Simulation summary

Crystal & Symmetry & System & Theory & Remark & Result & expt. \\
\hline
InGa7P6As2 & Cm, No. 8 & neutral antisite P on the As sublattice (site 2 of 2), 32-atom cell & HSE06 hybrid DFT & - & calculated widest gap near the Fermi level 2.009 eV; calculated gap between filled and empty levels 2.009 eV & - \\
CdHg4Zn3Te8 & Cmm2 & - & DD-r2SCANH & - & calculated widest gap near the Fermi level 0.886 eV; calculated gap between filled and empty levels 0.886 eV & - \\
chalcopyrite copper aluminium disulphide & - & Fe substituting for Cu, 1 in 8 & HSE06 hybrid DFT & - & calculated widest gap near the Fermi level 1.912 eV; calculated gap between filled and empty levels 1.912 eV; net spin moment of the cell 3 μB; largest spin moment on one atom 2.735 μB & undoped CuAlS2 (I-42d): band gap 3.58 eV (single crystal, A exciton series limit, low temperature, exciton reflectivity) \\
MgCd2Zn3S6 & Cm & - & HSE06 hybrid DFT & - & calculated widest gap near the Fermi level 2.953 eV; calculated gap between filled and empty levels 2.953 eV & - \\
palmierite-type strontium orthovanadate & - & Al substituting for vanadium, 1 in 8 & N12-SX & - & calculated widest gap near the Fermi level 3.373 eV; calculated gap between filled and empty levels 1.588 eV; net spin moment of the cell 2 μB; largest spin moment on one atom 0.516 μB & undoped Sr3V2O8 (rhombohedral, R-3m): optical gap 3.85 eV (fundamental absorption boundary, optical absorption) \\
CdSb2O6 & P-31m & neutral Sb vacancy, 27-atom cell & r2SCAN meta-GGA & - & calculated widest gap near the Fermi level 0.728 eV; calculated gap between filled and empty levels 0.000 eV & undoped CdSb2O6 (P-31m): band gap 3.48 eV (powder, diffuse reflectance) \\
alpha-PbO2-type GeO2 & Pbcn & Pt substituting for Ge, 1 in 16 & HSE06 hybrid DFT & - & calculated widest gap near the Fermi level 3.579 eV; calculated gap between filled and empty levels 3.579 eV & undoped GeO2 (rutile, P42/mnm): optical gap 5.35 eV (direct-allowed transition) \\
Sr5Bi2O2 & P4/mmm, No. 123 & S substituting for O, 1 in 8 & r2SCAN+D3(BJ) & - & calculated widest gap near the Fermi level 1.099 eV; calculated gap between filled and empty levels 1.099 eV & - \\
Pb8Se3Te5 & Pmm2, No. 25 & neutral Pb-site vacancy (site 2 of 6), 32-atom cell & HSE06 hybrid DFT & - & calculated widest gap near the Fermi level 0.933 eV; calculated gap between filled and empty levels 0.000 eV & - \\
layered hexagonal MgMoN2 & - & - & M06-HF & - & calculated widest gap near the Fermi level 6.151 eV; calculated gap between filled and empty levels 6.151 eV & - \\
triclinic cupric tungstate & - & Y substituting for W, 1 in 4 & r2SCAN0 & not the ground state; doubtful & calculated widest gap near the Fermi level 2.823 eV & undoped CuWO4 (P-1): band gap 2.3 eV \\
MgCdS2 & P-4m2, No. 115 & Al substituting for Mg, 1 in 8 & BLYP & - & calculated widest gap near the Fermi level 1.648 eV; calculated gap between filled and empty levels 0.000 eV & - \\
TaO2F & Ima2 & Mo substituting for Ta, 1 in 8 & HSE06 hybrid DFT & - & calculated widest gap near the Fermi level 1.796 eV; calculated gap between filled and empty levels 1.453 eV; largest spin moment on one atom 0.784 μB & undoped TaO2F (perovskite-type with empty A site, Pm-3m): band gap 4.1 eV (powder, diffuse reflectance) \\
KGdS2 & R-3m, No. 166 & - & DFT (PBEsol) & - & calculated widest gap near the Fermi level 1.785 eV; calculated gap between filled and empty levels 1.785 eV & KGdS2 (R-3m): band gap 3.76 eV (doped, band edge in photoluminescence excitation) \\
Te3Se4 & C2/m, No. 12 & neutral Te-site vacancy (site 2 of 2), 35-atom cell & HSE06+D3(BJ) & - & calculated widest gap near the Fermi level 0.306 eV & - \\
KBC4N4 & I41/a, No. 88 & - & r2SCAN50 & - & calculated widest gap near the Fermi level 11.06 eV; calculated gap between filled and empty levels 11.06 eV & - \\
CdHg2S3 & I-4m2, No. 119 & neutral Cd-site vacancy, 30-atom cell & r2SCAN+D4 & doubtful: the moment doesn't fit the electron count, so bands are partly filled on this k-mesh & calculated widest gap near the Fermi level 0.542 eV; calculated gap between filled and empty levels 0.000 eV & - \\
LuH2O2Cl & Pnma, No. 62 & P substituting for O (site 1 of 2), 1 in 16 & HSE06 hybrid DFT & - & calculated widest gap near the Fermi level 2.289 eV; calculated gap between filled and empty levels 1.530 eV; net spin moment of the cell 1 μB & - \\
Rb2PdCl4F2 & C2/m & K substituting for Rb, 1 in 8 & HSE06 hybrid DFT & - & calculated widest gap near the Fermi level 2.646 eV; calculated gap between filled and empty levels 2.646 eV & - \\
chalcopyrite CdGeP2 & I-42d & - & DD-r2SCANH & - & calculated widest gap near the Fermi level 1.708 eV; calculated gap between filled and empty levels 1.708 eV & band gap 1.8 eV \\
Sr2Ti3O8 & C2/m, No. 12 & In substituting for Ti (site 2 of 2), 1 in 6 & HSE06 hybrid DFT & - & calculated widest gap near the Fermi level 2.324 eV; calculated gap between filled and empty levels 2.071 eV; net spin moment of the cell 1 μB; largest spin moment on one atom 0.500 μB & - \\
Pb3CdS4 & Imm2 & neutral S vacancy (next to 2 Cd and 3 Pb), 24-atom cell & revTPSS & - & calculated widest gap near the Fermi level 0.634 eV; calculated gap between filled and empty levels 0.634 eV & - \\
Pb2CdO2I2 & - & 2D form & MS-PBEl & - & calculated widest gap near the Fermi level 2.775 eV; calculated gap between filled and empty levels 2.775 eV & - \\
Mo2RuSe4 & P-1 & - & r2SCAN meta-GGA & - & calculated widest gap near the Fermi level 0.592 eV; calculated gap between filled and empty levels 0.592 eV & Mo2RuSe4 (Chevrel phase, R-3): band gap 1.3 eV \\
CsBr3 & Pnma & Se substituting for Br (4-fold site), 1 in 24 & HSE06 hybrid DFT & - & calculated widest gap near the Fermi level 1.880 eV; calculated gap between filled and empty levels 1.880 eV; net spin moment of the cell 1 μB; largest spin moment on one atom 0.434 μB & - \\
bismuth platinate pyrochlore & - & Ga substituting for Pt, 1 in 8 & optB86b-vdW & - & calculated widest gap near the Fermi level 0.776 eV; calculated gap between filled and empty levels 0.000 eV & - \\
Al2SSe2 & Imm2, No. 44 & - & HSE06 hybrid DFT & - & calculated widest gap near the Fermi level 3.288 eV; calculated gap between filled and empty levels 3.288 eV & - \\
magnesium pyrovanadate & C2/m, No. 12 & P substituting for O (4-fold site), 1 in 21 & r2SCAN meta-GGA & doubtful & calculated widest gap near the Fermi level 0.805 eV & - \\
CaAgRhH6 & F-43m, No. 216 & neutral H-site vacancy, 72-atom cell & DD-RSH-CAM & doubtful & calculated widest gap near the Fermi level 1.528 eV & - \\
MgCd3SeTe3 & Amm2, No. 38 & As substituting for Se, 1 in 4 & mBEEF & - & calculated widest gap near the Fermi level 1.220 eV; calculated gap between filled and empty levels 0.000 eV & - \\
ScPb2BiO6 & P21/c & neutral Pb vacancy, 40-atom cell & HSE06 hybrid DFT & - & calculated widest gap near the Fermi level 1.513 eV; calculated gap between filled and empty levels 1.513 eV & - \\
rock-salt cadmium monosulfide & - & - & DD-r2SCANH & - & calculated widest gap near the Fermi level 1.489 eV; calculated gap between filled and empty levels 1.489 eV & CdS (hexagonal, P63mc): band gap 2.42 eV \\